PbB4O7 (space group Pmn21) by DFT-PBE → lattice parameter b 4.501 Å, cell length c 4.291 Å [observed: a = 10.86, b = 4.463, c = 4.251 Å (293 K, diffraction, on the paper's own axes)]
Cs2CrO4 (caesium chromate) (space group Pnma) by DFT-PBEsol → lattice parameter b 6.218 Å, cell length c 11.121 Å [observed: a = 8.363, b = 6.226, c = 11.135 Å (diffraction, on the paper's own axes)]
W18O49 (tungsten violet oxide) (space group P2/m) by DFT-r2SCAN → lattice parameter b 3.786 Å, cell length c 17.723 Å, beta 110.64 deg [observed: a = 18.318, b = 3.783, c = 14.028 Å (diffraction structure refinement, on the paper's own axes)]
Mo2S3 (dimolybdenum trisulfide) (space group P21/m) by DFT-r2SCAN → lattice parameter b 3.214 Å, cell length c 8.701 Å, beta 102.56 deg
Ca3WO6 (space group P21/c) by DFT-PBEsol → lattice parameter b 5.791 Å, beta 124.45 deg [observed: a = 5.54, b = 5.79 Å (powder XRD, on the paper's own axes)]
KYbSiS4 (space group P21) by DFT-PBEsol → lattice parameter b 6.415 Å, cell length c 8.577 Å, beta 107.83 deg [observed: a = 6.316, b = 6.557, c = 8.571 Å (single crystal, 298 K, single-crystal X-ray diffraction, on the paper's own axes)]
tarapacaite (potassium chromate(VI)) by DFT-PBEsol → lattice parameter b 5.850 Å, cell length c 10.347 Å [observed: a = 7.663, b = 5.922, c = 10.388 Å (diffraction, on the paper's own axes)]
Hg7InS6Cl5 (space group P-1) by DFT-r2SCAN → lattice parameter b 10.659 Å, cell length c 13.910 Å, α 109.53 deg, beta 105.73 deg, interaxial angle gamma 93.06 deg
Os2Si3 (osmium sesquisilicide) (space group Pbcn) by DFT-r2SCAN → lattice parameter b 8.961 Å [observed: a = 11.094, b = 8.927, c = 5.551 Å (diffraction, on the paper's own axes)]
Magnéli phase tetratitanium heptoxide by DFT-PBEsol → lattice parameter b 6.862 Å, α 64.11 deg
CaSiN2 (calcium silicon nitride) (space group Pbca) by DFT-r2SCAN → lattice parameter b 10.186 Å, cell length c 14.775 Å [observed: a = 5.123, b = 10.207, c = 14.823 Å (150 K, diffraction, on the paper's own axes)]
Magnéli phase V5O9 (space group P-1) by DFT-PBEsol → lattice parameter b 6.980 Å, cell length c 8.301 Å, beta 75.26 deg, interaxial angle gamma 70.70 deg [observed: b = 7.005 Å (four-circle X-ray diffraction, on the paper's own axes)]
perovskite gadolinium scandate by DFT-PBEsol → lattice parameter b 7.900 Å, cell length c 5.447 Å [observed: a = 5.742, b = 7.926, c = 5.482 Å (diffraction, on the paper's own axes)]
monoclinic CuF2 (space group P21/c) by DFT-PBEsol → lattice parameter b 4.554 Å, cell length c 5.302 Å, beta 120.01 deg [observed: a = 3.294, b = 4.568, c = 5.358 Å (4.2 K, neutron powder diffraction, on the paper's own axes)]
cotunnite-type PbBr2 (space group Pnma) by DFT-r2SCAN → lattice parameter b 4.743 Å [observed: a = 8.068, b = 4.767, c = 9.466 Å (on the paper's own axes)]
FeB-type LaSi (space group Pnma) by DFT-r2SCAN → lattice parameter b 4.025 Å, cell length c 6.078 Å [observed: a = 8.392, b = 3.999, c = 6.062 Å (X-ray diffraction, on the paper's own axes)]
rubidium lead chloride (RbPb2Cl5) (space group P21/c) by DFT-PBE → lattice parameter b 8.345 Å, cell length c 12.809 Å, beta 90.56 deg
cesium yttrium mercury selenide (CsYHgSe3) (space group Cmcm) by DFT-r2SCAN → lattice parameter b 16.128 Å, cell length c 11.118 Å [observed: a = 4.223, b = 15.839, c = 10.997 Å (153 K, diffraction, on the paper's own axes)]
barite (barium sulfate) by DFT-PBE → lattice parameter b 5.553 Å, cell length c 7.263 Å [observed: a = 8.872, b = 5.452, c = 7.149 Å (powder XRD at ambient conditions, on the paper's own axes)]
NaSc(SeO3)2 (space group Pnma) by DFT-PBE → lattice parameter b 5.561 Å, cell length c 8.327 Å [observed: a = 12.807, b = 5.465, c = 8.141 Å (298 K, diffraction, on the paper's own axes)]
MgB4 (magnesium tetraboride) (space group Pnma) by DFT-r2SCAN → lattice parameter b 4.383 Å, cell length c 7.401 Å [observed: a = 5.464, b = 4.428, c = 7.472 Å (diffraction, on the paper's own axes)]
H3PO4 (phosphoric acid) (space group P21/c) by DFT-r2SCAN → lattice parameter b 4.781 Å, cell length c 11.662 Å, beta 95.84 deg